Simulation summary

Crystal, Symmetry, Functional, Cell volume per atom [Å³/atom], observed
LuTaO4, P2/c, GGA-PBE, 13, volume 11.92 Å³/atom (diffraction)
Hf₂CN, P4/mmm, PET-MAD-S 1.6 (machine-learned potential), 12, -
Zn₃CdCl₆Br₂, P3m1, PBE+D3(BJ), 23, -
Ga₄AlAs₅, Cm, SevenNet-0+D3(BJ) (machine-learned potential), 23, -
ZnCdSn₄O₆, Cm, GGA-PBE, 18, -
HfZr₂TiO₈, P-1, GGA-PBEsol, 12, -
Mg₂Si, Fm-3m, MACE-MPA-0+D3(BJ) (machine-learned potential), 20, volume 21.34 Å³/atom (diffraction)
Si, Cmcm, GGA-PBEsol, 20, Si (Fd-3m): volume 20.02 Å³/atom (diffraction)
BaCaTiRuO₆, Pmmm, GGA-PBE, 13, -
BaSnS2, P21/c, PET-OMat-S (machine-learned potential), 31, volume 28.57 Å³/atom (diffraction)
NaLiGaH₂, I4mm, PET-OMat-S (machine-learned potential), 13, -
YRu₂Si₂, I4/mmm, GGA-PBEsol, 16, -